{"compound": "cubic intermetallic Cu₂NiAl", "space_group": "#225", "method": "r2SCAN", "cell volume per atom [Å³/atom]": 11.7}
{"compound": "monoclinic platinum cobalt nickel silicide (PtCoNi₂Si₄)", "space_group": "#6", "method": "vdW-DF2", "ΔEf [eV/atom]": -0.28}
{"compound": "monoclinic ordered Mg₀.₅Zn₀.₅O", "space_group": "#8", "method": "HSE06@PBE", "calculated E_gap [eV]": 3.89, "measured": "Mg0.5Zn0.5O (alloy, P63mc): band gap = 4.5 eV (film)"}
{"compound": "In2Ga2SSe3", "space_group": "P3m1", "system": "-1% biaxial strain in the (0001) plane", "method": "PBE+D3(BJ)", "strain along the (0001) plane normal [%]": 0.652}
{"compound": "trigonal ordered Sc₀.₅In₀.₅N", "space_group": "#156", "system": "under biaxial strain of -0.75% in the (0001) plane", "method": "B3LYP", "calculated E_gap [eV]": 2.97}
{"compound": "trigonal Cd₂MgS₂Se", "space_group": "#156", "method": "PBEsol", "ΔEf [eV/atom]": -0.84}
{"compound": "WMoO6", "system": "sheet", "method": "PBE", "remark": "doubtful: the gap is so narrow that the bands may be crossed or inverted", "calculated minimum direct band gap [eV]": 0.906}
{"compound": "tetragonal potassium indium fluoride (KInF₄)", "space_group": "#119", "method": "HSE03", "calculated minimum direct band gap [eV]": 5.911}
{"compound": "InGa3Se2S2", "space_group": "P3m1", "system": "+1% uniaxial strain along [11-20]", "method": "LDA", "conduction-band effective mass [mₑ]": 0.11}
{"compound": "HfNi4Sn", "space_group": "F-43m", "system": "+2% biaxial strain in the (001) plane", "method": "r2SCAN", "calculated E_gap [eV]": 0.00}
{"compound": "orthorhombic ordered W₀.₂₅Mo₀.₇₅S₂", "space_group": "#25", "method": "GFN1-xTB (tight binding)", "remark": "doubtful: it relaxed to a cell whose proportions differ from the given one's by over 8%", "conduction-band effective mass [mₑ]": 0.83}
{"compound": "PtNi5", "space_group": "Cmmm", "system": "-2% uniaxial strain along [001]", "method": "PBE", "unit-cell edge length a [Å]": 3.643, "lattice parameter b [Å]": 10.88, "c-axis lattice parameter [Å]": 3.545, "mass density [g/cm^3]": 11.55, "average distance from each atom to its closest neighbor [Å]": 2.494, "minimum first-shell coordination distance d_min of Ni [Å]": 2.470}
{"compound": "Sn2Ge2SeTe3", "space_group": "Cm", "system": "-1.5% uniaxial strain along [001]", "method": "GLLB-SC", "calculated minimum direct band gap [eV]": 0.713}
{"compound": "tetragonal lead zirconium oxide (PbZrO₃)", "space_group": "#99", "system": "cell parameters taken from PbTiO₃", "method": "PBE", "calculated E_gap [eV]": 2.08}
{"compound": "trigonal HfZr₂CN₂", "space_group": "#156", "method": "r2SCAN", "near-Fermi-level density of states (DOS, window half-width ≈ 0.2 eV) [states/eV per atom]": 0.276}
{"compound": "GeSb₂Se₂Te₂", "system": "two-dimensional crystal, isotropic in-plane strain of +2.4%", "method": "rev-vdW-DF2", "remark": "doubtful: the gap is so narrow that the bands may be inverted", "conduction-band effective mass [mₑ]": 0.10}
{"compound": "orthorhombic titanium ruthenium niobium oxide (TiRu₂NbO₈)", "space_group": "#65", "method": "r2SCAN", "unit-cell edge length a [Å]": 6.585, "lattice parameter b [Å]": 6.598, "c-axis lattice parameter [Å]": 6.021, "mass density [g/cm^3]": 5.978, "average distance from each atom to its closest neighbor [Å]": 1.974}
{"compound": "wurtzite SiC", "system": "wurtzite starting geometry", "method": "r2SCAN", "isotropic shear modulus μ (Hill approximation) [GPa]": 202.4, "isotropic Young's modulus in the Voigt–Reuss–Hill (VRH) scheme [GPa]": 468.5, "elastic constant C11 [GPa]": 535.6, "elastic constant C12 [GPa]": 105.9, "elastic constant C13 [GPa]": 47.49, "measured": "SiC (phase not stated): shear modulus = 174 GPa, Young's modulus = 400 GPa (whisker)"}
{"compound": "CdSeMoO₆", "system": "two-dimensional crystal, isotropic in-plane strain of +0.5%", "method": "LDA", "E_vac − E_VBM [eV]": 8.70}
{"compound": "bismuth sulfide (Bi₂S₃)", "system": "two-dimensional crystal, uniaxially strained by +3% along a shortest lattice vector", "method": "LDA", "E(ε) − E(0) [meV/atom]": 5.455, "uniaxial membrane stress (negative in compression) [N/m]": 2.109}
{"compound": "tetragonal cobalt zinc telluride (CoZnTe₂)", "space_group": "#115", "system": "under biaxial strain of +3% in the (001) plane", "method": "BLYP", "largest atomic spin magnetic moment [μ_B]": 1.839}
{"compound": "orthorhombic ordered AlP₀.₂₅As₀.₇₅", "space_group": "#38", "method": "PBEsol+SOC", "hole effective mass (harmonic mean over directions) [mₑ]": 0.237}
{"compound": "RuCuAl4", "space_group": "Cmmm", "system": "-1% biaxial strain in the (100) plane", "method": "PBEsol", "near-Fermi-level density of states (DOS, window half-width ≈ 0.2 eV) [states/eV per atom]": 0.325, "E(ε) − E(0) [meV/atom]": 2.324, "average of the two in-plane principal stresses (tension taken as positive) [GPa]": -2.728}
{"compound": "GaInSeTe", "system": "two-dimensional crystal", "method": "PBE", "hole effective mass (harmonic mean over directions) [mₑ]": 0.201}